1. Sb2Sr2CaCu2O8 (I4/mmm): PBE+D3(BJ) lowest optical phonon at the zone centre (negative if imaginary) -289.6 cm⁻¹
2. Al3P2As (I-4m2, no. 119): GFN1-xTB (tight binding) elastic constant C44 45.47 GPa, Poisson's ratio (Hill average) 0.284, Vickers hardness (empirical estimate) 5.255 GPa, longitudinal speed of sound in a polycrystal 6.414 km/s, transverse speed of sound in a polycrystal 3.520 km/s, elastic Debye temperature 420.4 K
3. Mn4FeNi5 (P4/mmm): PBE volume 12.3 Å³/atom
4. InAlAsSb (P3m1, no. 156): PBEsol lowest optical phonon at the zone centre (negative if imaginary) 34.64 cm⁻¹
5. VO2 (Pnma, no. 62): HSEsol computed band gap 1.50 eV; vs observed: VO2 (P21/c): optical gap 0.6 eV (threshold of d-d transitions, optical absorption)
6. c-BN: PET-OMat-S+D3(BJ) (machine-learned potential) Vickers hardness (empirical estimate) 55.07 GPa, longitudinal speed of sound in a polycrystal 15.67 km/s, transverse speed of sound in a polycrystal 10.18 km/s, elastic Debye temperature 1844 K; vs observed: Vickers hardness 63 GPa, longitudinal speed of sound 16000 m/s (zinc blende, orientational average, inelastic X-ray scattering), transverse speed of sound 11200 m/s (zinc blende, orientational average, inelastic X-ray scattering), Debye temperature 1700 K (zincblende)
7. FeCoPtNi (Pm): PBEsol lattice constant a 6.991 Å, lattice constant b 2.611 Å, lattice constant c 8.565 Å, density 12.86 g/cm³, mean distance to the nearest neighbour 2.484 Å, β of the conventional cell 114.0 °
8. wurtzite InN (P63mc), -1.5% uniaxial strain along [0001]: GFN1-xTB (tight binding) volume 17.3 Å³/atom; vs observed: unstrained InN (P63mc): volume 15.39 Å³/atom (diffraction)
9. W2MoS3Se3 (Cm, no. 8), under biaxial strain of +1.6% in the (001) plane, other dimensions fixed: PBE+D3(BJ) energy relative to the unstrained cell 3.961 meV/atom, mean in-plane stress, positive in tension 2.249 GPa
10. Sr2MnFeO6 (P4/mmm, no. 123), under biaxial strain of +0.8% in the (100) plane: PBEsol density of states within about 0.2 eV of the Fermi level 0.291 states/eV per atom, spin polarisation near the Fermi level 30.81 %, largest spin moment on one atom 2.856 μB, energy relative to the unstrained cell 1.299 meV/atom, mean in-plane stress, positive in tension 2.706 GPa
11. Ga5AlN6 (P3m1, no. 156): PBE density 5.493 g/cm³, mean distance to the nearest neighbour 1.950 Å, lattice constant a 3.199 Å, lattice constant c 15.68 Å, mean distance from the N site to its 4 nearest neighbours 1.959 Å
12. GeSi3O8 (P2/m), +2% biaxial strain in the (001) plane, other dimensions held: LDA hole mass (harmonic mean over directions) 1.303 m_e
13. alpha-cristobalite SiO2, under biaxial strain of +2% in the (100) plane: PET-OMat-S (machine-learned potential) volume 16.0 Å³/atom; vs observed: unstrained SiO2 (P41212): volume 14.11 Å³/atom (10 K, diffraction)
14. ZrSn3S8, freestanding sheet, under an in-plane biaxial strain of -2.4%: PBE electron affinity 5.93 eV
15. FePt (Imm2, no. 44), +3.6% shear deformation between [100] and [010]: MEAM (force field) energy relative to the unstrained cell 5.063 meV/atom, shear stress 3.370 GPa
16. MgSnAs2 (R3m, no. 160), -0.75% uniaxial strain parallel to [11-20]: PBE (remark: doubtful) density of states within about 0.2 eV of the Fermi level 0.074 states/eV per atom